First-principles data

Formula  Space group  Case  Theory  Remark  Result  experimental value
Al2Fe  Fddd  -  HISS  doubtful: the cells may be in different spin or electronic states, so their differences needn't come from the stated change  calculated maximum bandgap in the neighbourhood of the Fermi energy 0.781 eV  -
chalcopyrite-type CuN2P  -  -  hybrid DFT (HSE06)  -  calculated maximum bandgap in the neighbourhood of the Fermi energy 3.291 eV; calculated gap between the highest occupied and lowest unoccupied levels 3.291 eV  -
CaH2O5SiZn  Cc  -  r2SCAN50  -  calculated maximum bandgap in the neighbourhood of the Fermi energy 8.969 eV; calculated gap between the highest occupied and lowest unoccupied levels 8.969 eV  -
zircon-type GdO4V  -  bromine-for-oxygen substitution, 1 in 24  DFT (r2SCAN)  -  calculated maximum bandgap in the neighbourhood of the Fermi energy 2.332 eV; calculated gap between the highest occupied and lowest unoccupied levels 0.826 eV  -
Cu2S4SnZn  I-42m  ruthenium-for-zinc substitution, 1 in 5  r2SCAN+rVV10  -  calculated maximum bandgap in the neighbourhood of the Fermi energy 0.281 eV; calculated gap between the highest occupied and lowest unoccupied levels 0.000 eV  -
Mg2BiVO6  Cmcm  Se substituting for O (4-fold site), 1 in 24  r2SCAN+D3(BJ)  -  calculated maximum bandgap in the neighbourhood of the Fermi energy 2.910 eV; calculated gap between the highest occupied and lowest unoccupied levels 2.910 eV  -
S2Se2SnZr  P-3m1  hafnium-for-tin substitution, 1 in 4  HSE06+D3(BJ)  -  calculated maximum bandgap in the neighbourhood of the Fermi energy 0.362 eV; calculated gap between the highest occupied and lowest unoccupied levels 0.362 eV  -
Ca6Se8Zr  Fm-3m  neutral hydrogen in an interstitial position, 30-atom cell  hybrid DFT (HSE06)  -  calculated maximum bandgap in the neighbourhood of the Fermi energy 2.534 eV; calculated gap between the highest occupied and lowest unoccupied levels 0.000 eV  -
Cu2LiSe4Ta  P-42m  -  sX-LDA  -  calculated maximum bandgap in the neighbourhood of the Fermi energy 2.130 eV; calculated gap between the highest occupied and lowest unoccupied levels 2.130 eV  -
LaInZnTe3  Cmcm  B substituting for Zn, 1 in 6  hybrid DFT (HSE06)  -  calculated maximum bandgap in the neighbourhood of the Fermi energy 1.143 eV; calculated gap between the highest occupied and lowest unoccupied levels 0.000 eV  -
Cl6Fr2Pt  Fm-3m  -  DFT (PBEsol)  -  calculated maximum bandgap in the neighbourhood of the Fermi energy 2.030 eV; calculated gap between the highest occupied and lowest unoccupied levels 2.030 eV  -
ordered BeHg0.5Zn0.5Se2  Cm  -  hybrid DFT (HSE06)  -  calculated maximum bandgap in the neighbourhood of the Fermi energy 2.094 eV; calculated gap between the highest occupied and lowest unoccupied levels 2.094 eV  -
NpO2  Fm-3m  -  LDA+U  -  calculated maximum bandgap in the neighbourhood of the Fermi energy 2.201 eV; calculated gap between the highest occupied and lowest unoccupied levels 2.201 eV  NpO2 (Fm-3m): optical gap 2.85 eV (give or take 0.1, at room temperature, by optical absorption, on an epitaxial film)
ordered WSe1.5Te0.5  Pmm2  neutral selenium self-interstitial, 24-atom cell  hybrid DFT (HSE06)  -  calculated maximum bandgap in the neighbourhood of the Fermi energy 1.009 eV; calculated gap between the highest occupied and lowest unoccupied levels 1.009 eV  -
delafossite CuGaO2  R-3m  Na substituting for Ga, 14.3% Na  r2SCAN+D4  -  calculated maximum bandgap in the neighbourhood of the Fermi energy 1.485 eV; calculated gap between the highest occupied and lowest unoccupied levels 0.000 eV  undoped CuGaO2 (R-3m): band gap 2.55 eV (powder, optical absorption)
AcNaPb2S4  I4/mmm  mercury-for-sodium substitution, 1 in 4  DFT (r2SCAN)  -  calculated maximum bandgap in the neighbourhood of the Fermi energy 0.409 eV; calculated gap between the highest occupied and lowest unoccupied levels 0.000 eV  -